First-principles data

Within optB88-vdW, calomel (mercury(I) chloride) is found to have a volume per atom of 28.0 Å3/atom. When it is measured, the volume is 27.35 Å³/atom (diffraction).